Formula & Space group & System & Theory & Remark & Result & experiment \\
\hline
NaAsSeTe & P3m1 & on the lattice of NaSbSeTe & DFT-PBEsol & - & computed minimum direct band gap 0.435 eV & - \\
CuAgCo & Imm2 & - & DFT-r2SCAN & doubtful: the average over energy may be far from the value at the Fermi level itself, and can even change the other way & average DOS within approximately ±0.2 eV of the Fermi level 0.657 states/eV per atom & - \\
RuTi & Pm$\bar{3}$m & on the lattice of ZrRu & PET-OMAD-S (machine-learned potential) & - & polycrystalline longitudinal sound velocity 5.117 km s⁻¹; transverse sound velocity v$_{t}$ of the polycrystalline aggregate 2.972 km s⁻¹; Debye temperature Θ$_{D}$ from the average sound velocity 383.1 K & - \\
Cs2NaYCl6 & Fm-3m & - & PET-OMat-S (machine-learned potential) & - & atomic volume 32.4 A^3/atom & volume = 30.97 Å³/atom (diffraction) \\